Computed values

At the PBEsol level, TiMoN2 (P-3m1) (remark: doubtful: it includes the strain energy of another functional's geometry) shows an energy difference ΔE with respect to the P-6m2 arrangement having 12% dissimilar-atom pairs of -24.94 meV per atom. According to PBE, YAlSi2O7 (C2, #5) has a CBM effective mass of 0.48 m_e. At the HSE06@PBE level, a two-dimensional structure of PbSO4 (lattice parameters set to SnSO4 values) shows a CBM depth below vacuum of 3.35 eV. At the LDA level, WSTe (R3m, #160) shows a lowest optical phonon frequency at Γ (imaginary shown as negative) of 151.8 cm⁻¹. In experiments on AlH3 (R-3c), the optical gap is 3.72 eV (powder, UV-vis diffuse reflectance absorption edge). According to HSE06@PBE, AlH3 (R-3c) has a calculated smallest valence-to-conduction band gap at the same k-point of 3.809 eV. According to LDA, ScGaO3 (P6_3/mmc, #194) (biaxially strained by -2.4% in the (11-20) plane) has a calculated band gap of 3.06 eV. At the LDA level, Zn2AsBr (R3m, #160) (+2.25% strain along the [11-20] axis, no transverse cell relaxation) shows an E(ε) − E(0) of 3.311 meV per atom and an applied uniaxial stress (σ > 0 for tension) of 2.029 GPa. At the vdW-DF-cx level, YSc6InN8 (Cmmm, #65) shows a hole effective mass (harmonic mean over directions) of 0.390 m_e. At the PBE level, a two-dimensional structure of NbSe2 (strained +1% along both in-plane axes) shows a lowest optical phonon frequency at Γ (imaginary shown as negative) of 122.1 cm⁻¹. According to r2SCAN, a two-dimensional structure of GeSb2Se4 (+1% in-plane uniaxial strain perpendicular to the shortest lattice vector) (remark: doubtful) has a valence band maximum below the vacuum level of 4.96 eV. According to PBE, Pt2Ni2GeSi3 (Pm) (+0.75% uniaxial strain along [100]) has a calculated band gap of 0.00 eV. According to HSE06, HfGeSi4O12 (C2, #5) (at a pressure of 6 GPa) has a calculated band gap of 6.56 eV. In the lab, BaSrTi2O6 (alloy, Pm-3m) shows a smallest direct gap of 3.96 eV (film, optical transmittance). At the PBE0 level, BaSrTi2O6 (P4mm) (+1.5% biaxial strain in the (001) plane) shows a calculated smallest valence-to-conduction band gap at the same k-point of 4.225 eV. According to PBE, Tl2PbSnICl5 (Pmmm, #47) has a hole effective mass (harmonic mean over directions) of 0.143 m_e. According to LDA, BaPbH4 (P-6m2, #187) (lattice parameters set to SrPbH4 values) has an average distance from each atom to its closest neighbor of 2.337 Å and an average distance from the Ba site to its 3 nearest neighbors of 2.300 Å. According to GFN1-xTB (tight binding), Sn4Ge3Si5 (Cm) (+3% biaxial strain in the (100) plane) has an E(ε) − E(0) of 11.50 meV per atom and a mean in-plane stress σ∥ (positive = tensile) of 1.957 GPa.